DFT results

| Compound | Space group | Theory | Remark | ΔEf [eV per atom] | observed |
|---|---|---|---|---|---|
| CdHg₄Se₃Te₂ | No. 44 | SOGGA | - | -0.20 | - |
| Pb₄CdS₃Se₂ | No. 107 | SevenNet-0 (machine-learned potential) | - | -0.54 | - |
| Zr₂Ag₃ | No. 139 | SevenNet-0 (machine-learned potential) | - | -0.02 | - |
| MgGa₂Se₄ (magnesium gallium selenide) | No. 166 | r2SCAN+D3(BJ) | - | -0.92 | - |
| ordered ScTe₀.₅Se₁.₅ | No. 115 | r2SCAN | doubtful: it includes the strain energy of another functional's geometry | -1.30 | - |
| ZrWSeTe₃ | No. 156 | r2SCAN+rVV10 | - | -0.60 | - |
| KYIn2Cl6 | R3 | PET-OMAD-S (machine-learned potential) | - | -1.66 | - |
| Ti₂Mo₂GeSi | No. 99 | LAK | doubtful: it includes the strain energy of another functional's geometry | -0.41 | - |
| Zn₄PbGeO₈ | No. 216 | r2SCAN | - | -1.48 | - |
| BaSrAu₂P₂ | No. 164 | r2SCAN | - | -1.05 | - |
| Nb3Mn2Pd | P4/mmm | PBEsol | - | -0.16 | - |
| CoNiFe | No. 44 | MACE-MPA-0 (machine-learned potential) | - | 0.01 | - |
| H₂BiSbS₄ | No. 8 | vdW-DF3-opt1 | - | -0.30 | - |
| SnSi₃Ge₂N₈ | No. 6 | r2SCAN | doubtful: two programs disagree under PBEsol | -0.57 | - |
| PdSb₂ (palladium diantimonide) | No. 58 | SCAN+rVV10 | - | -0.41 | - |
| Sr₂Y₂AgAuSe₂Te₄ | No. 38 | r2SCAN | - | -1.51 | - |
| Ta2N | P-31m | HSE06 | doubtful: it includes the strain energy of another functional's geometry | -1.04 | formation enthalpy -270.7 kJ/mol (298.15 K, combustion bomb calorimetry) |
| NiCu₇ | No. 225 | r2SCAN+rVV10 | - | 0.01 | - |
| LiScAlBiO₆ | No. 146 | MACE-MPA-0+D3(BJ) (machine-learned potential) | - | -2.41 | - |
| La₄Ir₄NiPd | No. 12 | r2SCAN-L | doubtful: it includes the strain energy of another functional's geometry | -0.72 | - |
| Au₂ZnSiTe₄ | No. 82 | r2SCAN | - | -0.16 | - |
| Al₃Zr (zirconium trialuminide) | No. 123 | PBEsol | - | -0.17 | Al3Zr (D023 tetragonal (tI16), I4/mmm): formation enthalpy -206.4 kJ/mol, or -0.5348 eV/atom (298 K, solution calorimetry in liquid Al) |
| BaSnWO6 | P312 | MS1 | - | -2.30 | - |
| LuScTi₂O₇ | No. 5 | AM05 | - | -3.38 | - |